At the LDA level, Nb4Ru (I4/m) (remark: doubtful: it includes the strain energy of another functional's geometry) shows a formation energy from the elements of -0.1 eV/atom.

At the LDA level, Cu2CdSnS2Se2 (C2) shows an average volume per atom of 22 A^3/atom.

At the optB88-vdW level, LuSi (lutetium silicide) (Cmcm) shows an electronic density of states near the Fermi level (within about 0.2 eV) of 0.457 states/eV per atom and a mean carrier speed at the Fermi energy of 4.939 10⁵ m/s.

According to PBEsol, A15 Nb3Te (remark: without LO-TO splitting) has a top zone-centre optical mode of 273 cm-1.

According to PET-OMat-S (machine-learned potential), intermetallic CuHfSn (P63mc) has an average volume per atom of 19 A^3/atom.

At the HISS level, AgCuF6 (silver copper fluoride) (R-3) shows a lowest zone-centre optic mode frequency (negative when imaginary) of 122.0 cm-1.

At the r²SCAN level, SrCu2GeS3Se (P1) shows a hole effective mass m_h* harmonically averaged over directions of 1.038 m0, a Voigt–Reuss–Hill shear modulus of 20.12 GPa, a Young's modulus (Voigt–Reuss–Hill average) of 52.31 GPa, a highest phonon frequency at q = 0 for the cell used in the calculation of 395.7 cm-1, an isotropic Poisson ratio (VRH) of 0.300 and an aggregate compressional wave velocity V_P of 4.009 km/s.

According to BLYP, SrTiIrGa (F-43m) (remark: doubtful) has an average high-frequency dielectric constant of 36.22 and a mean long-wavelength refractive index of 6.019.

At the r2SCAN+D3(BJ) level, SrTiO3 (R3c) (remark: without LO-TO splitting) shows a top zone-centre optical mode of 847 cm-1. In the lab, SrTiO3 (cubic perovskite, Pm-3m) shows a highest zone-centre phonon of 546 cm⁻¹ (earlier experimental reports).

According to HSE06, intermetallic LaCd3Al2 (P6/mmm) has a formation energy from the elements of -0.2 eV/atom.

At the r²SCAN level, In5AlN6 (indium aluminum nitride) (R3) shows a formation energy from the elements of -0.3 eV/atom.

At the r²SCAN level, Na2SrSnS4 (sodium strontium tin sulfide) (I-42m) shows a CBM effective mass of 0.39 m0.

According to PBEsol, In2GaAlAs3P (Cm) (+2% biaxial strain in the (001) plane) (remark: without LO-TO splitting) has a top zone-centre optical mode of 337 cm-1.

According to r²SCAN, Nb5W (Cmmm) has a lowest zone-centre optic mode frequency (negative when imaginary) of 114.7 cm-1.

According to r²SCAN, Cu4Zn2Sn2Se7S (P1) (at 1.5 GPa) has an a of 6.551 Å, a b-axis length of 6.864 Å, a c lattice constant of 7.894 Å, a density ρ of 5.647 g cm⁻³, a mean NN distance of 2.376 Å and a shortest bond length from Zn to its first coordination sphere of 2.352 Å.

At the MACE-MPA-0 (machine-learned potential) level, Sc2CaSrAs2O2 (Pm) (remark: without LO-TO splitting) shows a top zone-centre optical mode of 473 cm-1.

At the vdW-DF-C09 level, VPd2Ag (P4/mmm) shows an average volume per atom of 15 A^3/atom.

According to r2SCAN+D3(BJ), ZrHfS3Te (Cm) ((100) plane strained biaxially by -0.75%) has a lowest zone-centre optic mode frequency (negative when imaginary) of 65.94 cm-1.

According to rVV10, SnReS4 (R3m) has an average volume per atom of 21 A^3/atom.

According to optPBE-vdW, ScBi3Se3Te3 (R3m) has a hole effective mass m_h* harmonically averaged over directions of 0.475 m0.

At the LDA level, hexagonal InGaO3 (P63/mmc) shows a bulk modulus of 204 GPa.

According to r²SCAN, BaMgBiF (barium magnesium bismuth fluoride) (P4/nmm) ((001) plane strained biaxially by -1%) has an average volume per atom of 27 A^3/atom.

According to r²SCAN, PbRb2F2Cl2 (I4/mmm) (remark: without LO-TO splitting) has a top zone-centre optical mode of 199 cm-1.

At the HSE06 level, ZnTeO4 (P2/c) (P = 4 GPa) shows an a of 4.670 Å, a b-axis length of 5.613 Å, a c lattice constant of 5.003 Å, a density ρ of 6.524 g cm⁻³, a mean NN distance of 1.900 Å and a shortest bond length from Zn to its first coordination sphere of 1.997 Å.